DFT results

Compound; Symmetry; System; Functional; V/N [Å3/atom]; measured
rocksalt zinc(II) oxide; Fm-3m; biaxially strained by -2% in the (111) plane; SevenNet-l3i5 (machine-learned potential); 10.0; unstrained ZnO (P63mc): volume = 11.90 Å³/atom (298 K, diffraction)
GeSi7; R3; biaxially strained by +1.6% in the (0001) plane; Tersoff (force field); 19.0; -
Ga3Al5As8; P3m1; biaxially strained by -1.2% in the (11-20) plane; r2SCAN; 22.5; -
CaCdSi2O6; C2/c; -; SevenNet-l3i5 (machine-learned potential); 12.7; -